## high-pressure delta-V$_2$O$_5$, ε$_{biax}$ = +1.5% in the (010) plane
r²SCAN results
volume: 10.4 Å³ per atom
measured: unstrained V2O5 (Pmmn): volume 12.65 Å³/atom (diffraction)

## GaAlN2 (Pmmn), +1.5% shear strain between [010] and [001]
PET-OMAD-S (machine-learned potential) results
direction-averaged lattice contribution to the thermal conductivity at 300 K: 14.65 W/mK
direction-averaged lattice contribution to the thermal conductivity at 300 K with every element isotopically pure: 14.71 W/mK

## Cd$_3$SeTe$_2$ (Immm, No. 71)
r²SCAN results
volume: 26.4 Å³ per atom

## CuHg2AlS4 (I-4)
PBEsol results
remark: doubtful: the gap is so narrow that the bands may be inverted
directionally averaged hole effective mass (harmonic mean): 0.149 m₀

## Cd$_3$Hg$_2$Te$_5$ (Imm2, No. 44)
PET-OMat-S+D3(BJ) (machine-learned potential) results
compression modulus: 39 GPa

## MgHfZn (P4/nmm, No. 129)
HISS results
compression modulus: 70 GPa

## Cd$_2$HgS$_2$Te (I$\bar{4}$m2, No. 119)
LDA results
remark: doubtful: the gap is so narrow that the bands may be crossed or inverted
theoretical smallest direct gap: 0.080 eV

## RuPdP (F$\bar{4}$3m, No. 216)
BLYP results
theoretical E$_{gap}$: 0.00 eV

## LaInF6 (Fm-3m), +1% biaxial strain in the (001) plane
vdW-DF3-opt1 results
lowest q = 0 optical phonon frequency ν$_{opt}$ (minus sign if imaginary): 21.72 1/cm

## IrSnTe (P2$_1$/c, No. 14)
BLYP results
remark: doubtful: the gap is so narrow that the bands may be crossed or inverted
theoretical E$_{gap}$: 0.11 eV

## Ta$_2$Se$_3$ (P2$_1$/m, No. 11), ε$_{biax}$ = -3% in the (010) plane
PBEsol results
lowest q = 0 optical phonon frequency ν$_{opt}$ (minus sign if imaginary): 82.44 1/cm

## Na2BaP2 (I4/mmm)
SCAN+rVV10 results
directionally averaged hole effective mass (harmonic mean): 0.512 m₀

## LaAgOSe (P4/nmm), +2% uniaxial strain along [001], other dimensions held
r²SCAN results
lowest q = 0 optical phonon frequency ν$_{opt}$ (minus sign if imaginary): 35.96 1/cm
ε$_∞$ (isotropic average): 6.670
static refractive index n(0) averaged over directions: 2.583

## SiSSe (C2/m, No. 12)
HSE06+BSE results
E$_b$^exc of the direct-exciton ground state: 0.848 eV
refractive index at 589 nm including excitonic effects: 2.360

## AlSb (F$\bar{4}$3m, No. 216)
rSCAN results
volume: 29.5 Å³ per atom
measured: volume 28.86 Å³/atom (diffraction)

## V$_4$GaGe (P4/mmm, No. 123)
MACE-MPA-0 (machine-learned potential) results
compression modulus: 176 GPa

## VRu2Cd (Fm-3m), at 10 GPa
PBEsol results
lowest q = 0 optical phonon frequency ν$_{opt}$ (minus sign if imaginary): 141.2 1/cm

## TiVMo$_2$O$_6$ (R3, No. 146), ε$_{biax}$ = +1.2% in the (0001) plane
LDA results
remark: doubtful
mean density of states in a window of roughly ±0.2 eV centred on E$_F$: 0.634 states/eV per atom
near-E$_F$ spin polarization: -29.73 %
max. atomic spin moment m$_s$: 1.083 Bohr magnetons

## Na2TiTeO6 (R3), -2.4% biaxial strain in the (0001) plane
HSE06 results
cell parameter a: 5.088 Å
c: 16.07 Å
density: 4.389 g/cm^3
average distance from each atom to its closest neighbor: 1.972 Å
minimum distance from Ti to its nearest neighbors: 1.897 Å
maximum first-shell bond length around titanium: 2.003 Å

## MoPt2Ni (P4/mmm)
HSE12s results
theoretical E$_{gap}$: 0.00 eV

## AlNb$_4$ (C2/m, No. 12)
HSE06 results
lowest q = 0 optical phonon frequency ν$_{opt}$ (minus sign if imaginary): 99.68 1/cm

## Hg$_3$BiClI$_2$ (Pm, No. 6)
r²SCAN results
density: 6.893 g/cm^3
average distance from each atom to its closest neighbor: 2.761 Å
cell parameter a: 7.074 Å
lattice parameter b: 5.007 Å
c: 7.614 Å
conventional unit-cell parameter β: 100.7 degrees

## hexagonal Gd2O3 (P-3m1), -2.4% biaxial strain in the (10-10) plane
PBEsol+SOC results
max. atomic spin moment m$_s$: 6.735 Bohr magnetons
magnitude of the largest atomic orbital magnetic moment: 0.016 Bohr magnetons

## Sr2CN2F2 (P-3m1)
PET-MAD-S 1.6 (machine-learned potential) results
compression modulus: 69 GPa